First-principles data

Compound	Symmetry	System	Theory	Remark	Result	experiment
AlNi5Pt6	C2/m, No. 12	(100)-oriented surface, 12.9 Å film	HSE06	-	DOS within ~0.2 eV of E_F 0.265 states/eV per atom; near-E_F spin polarization -13.25 %; largest single-site spin moment (m_max) 1.325 μ_B	-
SrTe2	I4/mcm, No. 140	(100)-oriented surface, 10.4 Å film	HSE06	-	calculated band gap 1.7 eV	-
Au2Pd2Ni3La2	Fmm2, No. 42	-	WC	-	calculated band gap 0.0 eV	-
CoSeBr	Pmmn, No. 59	2D sheet, 2 layers	r²SCAN+rVV10	-	mean nearest-neighbour distance 2.361 angstrom; thickness between the outermost atoms 13.16 angstrom; average layer spacing d_avg 7.728 angstrom	-
Ti3ZrN4	Cmmm, No. 65	-	r2SCAN	-	DOS within ~0.4 eV of E_F 0.414 states/eV per atom	-
barium zincate (BaZnO2)	P3_121, No. 152	-	OFR2	-	calculated band gap 2.4 eV	-
Ga2In4As3Sb3	Pm, No. 6	neutral point defect Ga_{Sb} (next to 4 In), 24-atom cell, from the pure elements	HSE06	doubtful: it includes the strain energy of another functional's geometry	defect formation enthalpy ΔH_f 1.3 eV	-
Au2Ag	I4/mmm	(001) surface, 6.1 Å film	LDA	-	DOS within ~0.2 eV of E_F 0.326 states/eV per atom	-
neodymium oxysulfide (Nd2O2S)	P-3m1, No. 164	-	PET-OMat-S (machine-learned potential)	-	mean atomic volume 19 Å³/atom	volume = 18.31 Å³/atom (diffraction)
In7P2Sb5	P1, No. 1	point defect S_{Sb} (site 5 of 5), 1 in 10	HSE06	-	calculated E_LUMO − E_HOMO 0.000 eV	-
PtLa2As	Cmcm, No. 63	-	r2SCAN	-	DOS within ~0.2 eV of E_F 0.683 states/eV per atom	-
Zn3Mg2S5	Imm2, No. 44	(100)-oriented surface, 3.9 Å film	LDA+U	doubtful: it includes the strain energy of another functional's geometry	surface energy 0.5 J/m²	-
Ag8LaTe6	R-3, No. 148	-	r2SCAN	without LO-TO splitting	highest Γ-point phonon frequency 154 1/cm	-
Ga8PtNiIr2Sr4	Cm, No. 8	-	r2SCAN	-	theoretical density 7.579 g/cc; mean nearest-neighbour distance 2.640 angstrom; a-axis lattice constant 8.309 angstrom; b lattice parameter 14.51 angstrom; c 5.997 angstrom; β angle of the conventional unit cell 110.4 degrees	-
CoZrMg	Cmcm, No. 63	(110)-oriented surface, 12.4 Å film	r2SCAN	-	surface energy 1.7 J/m²	-
Cu2Ti3O	P4_132, No. 213	-	r²SCAN+rVV10	-	mean atomic volume 12 Å³/atom	-